Computed values

According to HSE06 hybrid DFT, InGa7O12 (space group P-1) has a volume of 10.9 Å³/atom.
In the lab, BaSnO3 (Pm-3m) shows a smallest direct gap of 3.1 eV (cubic perovskite, single crystal, optical transmission). According to HSE06 hybrid DFT, cubic perovskite BaSnO₃ has a calculated least direct gap of 2.93 eV.
According to HSE06 hybrid DFT, ε-Ag₂V₄O₁₁ has a static dielectric constant of 77.9.
According to r2SCAN meta-GGA, B1 Pd5 (space group No. 14) has a shear modulus of 43 GPa and a Young's modulus of 119 GPa.
At the r2SCAN meta-GGA level, Hg1 O4 Zn3 (space group No. 31) shows a density of 7.33 g/cm³, an energy above competing phases of 54 meV/atom and a cohesive energy of 3.30 eV/atom.
At the r2SCAN meta-GGA level, Ga2 Mg2 O5 (space group No. 160) shows a formation energy of -2.39 eV/atom.
According to r2SCAN+rVV10, NbS (space group P-6m2) has a formation energy of -1.11 eV/atom.
According to r2SCAN meta-GGA, Hf3TaN2 (space group Cmcm) has a density of 13.91 g/cm³, an energy above competing phases of 102 meV/atom, a cohesive energy of 7.34 eV/atom and a states at Fermi level of 0.34 per eV per atom.
At the HSE06 hybrid DFT level, Pr1 S3 Si1 (space group No. 14) (remark: 4f levels left out) shows a calculated band gap of 3.06 eV.
According to r2SCAN meta-GGA, Fe13 Pt3 (space group No. 221) has a bulk modulus of 193 GPa.
According to r2SCAN meta-GGA, the silicon interstitial (Siᵢ) in Hg1 O3 Zn2 (space group No. 43) (remark: with the framework broken) has a binding energy of one added Si atom of 3.45 eV.
According to r2SCAN+rVV10, Mg1 Na2 Sn1 Te4 (space group No. 5) has a net magnetic moment of 0.00 μB/atom.
At the r2SCAN meta-GGA level, Ca1 Ga1 Ir2 Si1 (space group No. 129) shows a density of 10.07 g/cm³, an energy above competing phases of -59 meV/atom, a cohesive energy of 5.67 eV/atom and a states at Fermi level of 0.29 per eV per atom.
At the RPBE level, the (010) facet of S2 Te1 Zn3 (space group No. 9) shows an adsorption energy of H by RPBE of 1.63 eV.
According to r2SCAN meta-GGA, Be2 P3 Sb1 Si2 (space group No. 5) has a net magnetic moment of 0.00 μB/atom.
According to r2SCAN+rVV10, CdC4HO4N3·2H2O (space group P21/c) has a formation energy of -0.79 eV/atom.
At the r2SCAN meta-GGA level, interstitial Cu in HfTi2C2 (space group R-3m) shows a binding energy of one added Cu atom of -1.08 eV, a volume that one added Cu atom takes up of 14.3 Å³ and a change of the cell's net moment with one Cu atom added of 3.45 μB.
According to r2SCAN+rVV10, Al15 As4 Co1 Sb12 (space group No. 160) has a formation energy of -0.24 eV/atom.
At the r2SCAN meta-GGA level, C3 Zr4 (space group No. 12) shows a formation energy of -0.81 eV/atom.
According to r2SCAN meta-GGA, Cu3 Ti2 (space group No. 129) has a largest atomic moment of 0.43 μB, a magnetisation of 0.00 T, a size of the spin polarisation at Fermi level of 0.00 % and a lead of parallel spins over the best other order of -7 meV per magnetic atom.
According to r2SCAN+U+rVV10, Ni₃Fe₂(SeO₃)₆·2H₂O (space group No. 2) has a bulk modulus of 53 GPa.
At the r2SCAN meta-GGA level, B1 La1 N2 (space group No. 167) shows a density of 5.66 g/cm³, an energy above competing phases of 16 meV/atom and a cohesive energy of 6.47 eV/atom.
At the r2SCAN meta-GGA level, the (101) facet of Ba1 Hf4 O12 Sr3 (space group No. 123) shows a surface energy of 1.40 J/m2.
At the r2SCAN meta-GGA level, the (203) facet of Ca1 N3 Zr2 (space group No. 62) shows a surface energy of 1.16 J/m2.